Simulation summary

Task: estimate the GGA-PBE result for L21 MnNi₂Sb.
Answer: magnetic moment 0.99 μB/atom
In experiments on MnNi2Sb (Fm-3m), the saturation moment per atom is 0.8175 μB (low-temperature magnetization).

Task: estimate the PET-MAD-S 1.6 (machine-learned potential) result for ZrCuSi2 (P4/nmm) (remark: without LO-TO splitting).
Answer: highest zone-center phonon 365 cm-1

Q: What does GGA-PBEsol give for orthorhombic CuAuBrI (Pmm2) (remark: without LO-TO splitting)?
A: The highest zone-center phonon is 154 cm-1.

Task: estimate the GGA-PBEsol result for orthorhombic LaTiO₃ (Pnma) ((001) plane strained biaxially by -1.5%).
Answer: longest distance from O to its first shell of neighbours 1.999 Å and strain normal to the (001) plane 1.631 %

Task: estimate the GGA-PBEsol result for trigonal InGaAlN₃ (indium gallium aluminum nitride) (P3m1) (+1.2% uniaxial deformation along [112̄0]).
Answer: lattice constant a 3.266 Å, lattice constant c 16.05 Å, density 5.636 g/cm³, mean distance to the nearest neighbour 1.948 Å, shortest distance from Ga to its first shell of neighbours 1.923 Å and longest distance from Ga to its first shell of neighbours 1.994 Å

Task: estimate the SevenNet-0 (machine-learned potential) result for GeGa2Se2Te2 (I-4m2).
Answer: lowest optical phonon at the zone centre (negative if imaginary) -102.4 cm⁻¹

Q: What does LDA give for hexagonal HfZr intermetallic (P6̄m2) ((0001) plane strained biaxially by +1%)?
A: The volume is 21.5 Å³/atom.

Q: What does GGA-PBE give for tetragonal HoFe₄In₆ intermetallic (I4̄2m)?
A: The formation energy is -0.02 eV/atom.

Q: What does r2SCAN+rVV10 give for trigonal TaSn₂S₆ (tantalum tin sulfide) (P3̄m1) (under an applied pressure of 3 GPa)?
A: The theoretical band gap is 0.00 eV.

Task: estimate the GGA-PBEsol result for Pt2CoNi2Al5 (C2/m) (-1.6% uniaxial strain along [010]).
Answer: volume 12.7 Å³/atom

Task: estimate the PBE+U result for HgCo3Mn4O12 (Im-3).
Answer: volume 10.3 Å³/atom

Task: estimate the MACE-MPA-0 (machine-learned potential) result for tetragonal CaMnSi (calcium manganese silicide) (P4/nmm) (+1.5% uniaxial deformation along [001]) (remark: doubtful: it relaxed to a cell whose proportions differ from the given one's by over 8%).
Answer: energy relative to the unstrained cell 0.254 meV/atom and uniaxial stress, positive in tension 0.287 GPa

Q: What does GGA-PBEsol give for rhombohedral Zr₅Al₂C₃ (zirconium aluminum carbide) (R3̄m) ((0001) plane strained biaxially by -1.5%)?
A: The strain normal to the (0001) plane is 0.888 %.

Q: What does PBE0 give for monoclinic AuScI₄ (gold scandium iodide) (C2/m)?
A: The theoretical smallest direct gap is 1.934 eV.

Q: What does SevenNet-0 (machine-learned potential) give for trigonal LaScO₃ (lanthanum scandium oxide) (P3m1)?
A: The volume is 14.3 Å³/atom.
Experimentally, LaScO3 (Pnma) has a volume of 13.31 Å³/atom (diffraction).

Q: What does LDA give for NiAs-type CrTe (P6₃/mmc) ((112̄0) plane strained biaxially by -2.4%)?
A: The density of states within about 0.2 eV of the Fermi level is 0.720 states/eV per atom, the spin polarisation near the Fermi level is 38.12 %, the largest spin moment on one atom is 3.553 μB, the energy relative to the unstrained cell is 7.694 meV/atom and the mean in-plane stress, positive in tension is -2.406 GPa.
When unstrained CrTe (NiAs type, P63/mmc) is measured, the ordered moment is 2.45 μB (for Cr).

Q: What does r²SCAN give for monoclinic Li₂FeCr₃O₈ (lithium iron chromium oxide) (Cc)?
A: The largest spin moment on one atom is 4.100 μB.

Task: estimate the GGA-PBEsol result for orthorhombic Ti₂CrN₃ (titanium chromium nitride) (Immm) ((001) plane strained biaxially by -1.6%).
Answer: density of states within about 0.2 eV of the Fermi level 0.353 states/eV per atom, spin polarisation near the Fermi level -21.51 %, largest spin moment on one atom 1.919 μB, energy relative to the unstrained cell 9.343 meV/atom and mean in-plane stress, positive in tension -10.04 GPa

Task: estimate the r²SCAN result for B20 CoGe.
Answer: longitudinal speed of sound in a polycrystal 5.689 km/s, transverse speed of sound in a polycrystal 3.091 km/s and elastic Debye temperature 448.1 K
In the lab, it shows a Debye temperature of 403 K (calorimetric, T^3 term of the low-temperature heat capacity).

Q: What does GGA-PBEsol give for orthorhombic InPb₂VO₆ (indium lead vanadium oxide) (Amm2)?
A: The electron effective mass is 1.22 m_e.

Task: estimate the GW (G0W0@PBE) result for ZrO2 (P42/nmc) (+3% uniaxial strain along [110]).
Answer: theoretical band gap 5.20 eV
In the lab, unstrained ZrO2 (tetragonal, P42/nmc) shows a band gap of 5.8 eV.

Q: What does PW91 give for hexagonal close-packed Mg?
A: The density of states within about 0.2 eV of the Fermi level is 0.383 states/eV per atom and the mean Fermi velocity is 9.953 10⁵ m/s.

Task: estimate the PBE0@PBE result for monoclinic MgZnO₂ (magnesium zinc oxide) (C2/m) (under an applied pressure of 10 GPa).
Answer: theoretical smallest direct gap 5.475 eV
Experiment gives MgZnO2 (alloy, P63mc) a band gap of 4.5 eV (film).

Task: estimate the GGA-PBEsol result for hexagonal AuGaO₂ (gold gallium oxide) (P6₃/mmc) (remark: doubtful).
Answer: density of states within about 0.2 eV of the Fermi level 0.057 states/eV per atom